DFT results

[PET-OMAD-S (machine-learned potential)] Hg2ZnS3 [P-3m1]: cell volume per atom = 19 Å^3/atom
[r2SCAN] ScNb3C2P2 [P3m1]: cell volume per atom = 14 Å^3/atom
[MACE-MPA-0 (machine-learned potential)] CsCuBr3 (cesium tribromocuprate(II)) [I4/mmm], +0.8% uniaxial strain parallel to [001]: cell volume per atom = 33 Å^3/atom; vs measured: unstrained CsCuBr3 (C2221): volume 30.98 Å³/atom (diffraction)
[PBEsol] BeCu2SiTe4 [I-42m]: cell volume per atom = 25 Å^3/atom
[r2SCAN] Ti2Ta3V3 [Immm], at 5 GPa: cell volume per atom = 16 Å^3/atom
[BEEF-vdW] Ba2RuHgN [P4/mmm]: cell volume per atom = 27 Å^3/atom
[PBEsol] Ba2MgAgAl4 [C2/m], +1.6% uniaxial strain parallel to [010]: cell volume per atom = 28 Å^3/atom
[MACE-MPA-0 (machine-learned potential)] SnPdTe3Se [P3m1], -0.75% isotropic strain within the (0001) plane: cell volume per atom = 27 Å^3/atom
[vdW-DF3-opt2] BaCa3O12 [C2]: cell volume per atom = 13 Å^3/atom
[HSE06] Y3Ru2In [P4/mmm]: cell volume per atom = 22 Å^3/atom
[r2SCAN] Ta2Zn [Fmmm], +2% uniaxial strain parallel to [010]: cell volume per atom = 17 Å^3/atom
[PBEsol] ordered In0.6Al0.2Ga0.2P0.4As0.6 [Pm]: cell volume per atom = 25 Å^3/atom
[HSE06] Sc4SnBiTe2 [P2/m]: cell volume per atom = 26 Å^3/atom
[r2SCAN] Pb2ScTaO6 (lead scandium tantalum oxide) [Pmm2]: cell volume per atom = 14 Å^3/atom
[PBEsol] YGeTaO6 [P312], -1% biaxial strain in the (0001) plane: cell volume per atom = 12 Å^3/atom
[r2SCAN] ordered Cd0.125Mg0.875S0.75Se0.25 [P3m1], +2% isotropic strain within the (0001) plane: cell volume per atom = 24 Å^3/atom
[PBEsol] Pb3CdSeTe3 [Cm], at 4 GPa: cell volume per atom = 28 Å^3/atom
[PBEsol] ordered Mg0.2Cd0.4Hg0.4Se [I-4m2], +0.8% isotropic strain within the (001) plane: cell volume per atom = 28 Å^3/atom
[HSEsol] Co2NiGa [P4/mmm]: cell volume per atom = 12 Å^3/atom
[MACE-MPA-0 (machine-learned potential)] UPb3 [P4/mmm]: cell volume per atom = 28 Å^3/atom; vs measured: UPb3 (Pm-3m): volume 27.36 Å³/atom (diffraction)
[PET-OMat-S (machine-learned potential)] PtPdSi [Amm2], -1.5% uniaxial strain parallel to [100]: cell volume per atom = 15 Å^3/atom
[BEEF-vdW] HfPd2Cu [P4/mmm]: cell volume per atom = 16 Å^3/atom
[r²SCAN+D3(BJ)] BiSeI (bismuth selenide iodide) [P21/m]: cell volume per atom = 36 Å^3/atom; vs measured: BiSeI (Pnma): volume 32.34 Å³/atom (293 K, diffraction)
[r2SCAN] Ca3Cu2O4Cl2 [I4/mmm]: cell volume per atom = 14 Å^3/atom